Calculated properties

- defect chalcopyrite zinc gallium selenide (I-4, No. 82): AM05 lattice parameter a 5.548 angstrom, c 10.917 angstrom; vs measured: a = 5.496, c = 10.99 Å (thiogallate)
- nickel(II) sulfate (Cmcm, No. 63): B3LYP lattice parameter a 5.189 angstrom, cell length b 7.978 angstrom, c 6.470 angstrom; vs measured: a = 5.155, b = 7.842, c = 6.338 Å (diffraction, on the paper's own axes)
- rhodochrosite (MnCO3) (R-3c): PBE+D3 (remark: D3 may have made this false) lattice parameter a 4.778 angstrom, c 15.530 angstrom; vs measured: a = 4.777, c = 15.664 Å (calcite type (rhodochrosite), 299 K, X-ray diffraction)
- manganese metagermanate (Pbca, No. 61): AM05 lattice parameter a 5.464 angstrom, cell length b 19.271 angstrom, c 9.310 angstrom; vs measured: a = 5.477, b = 19.267, c = 9.248 Å (diffraction, on the paper's own axes)